Calculated properties

According to LDA, WMoS2Se2 [P3m1, no. 156] (ε = +2% along [11-20], all other strain components zero) has a theoretical minimum direct energy gap of 1.340 eV. In the lab, WMoS2Se2 (alloy, P63/mmc) shows an optical gap of 1.74 eV (nanostructure, UV-Vis absorbance).
According to r2SCANh, GeZrO4 [Pc] (on the lattice of HfZrO4) has a theoretical minimum direct energy gap of 4.159 eV.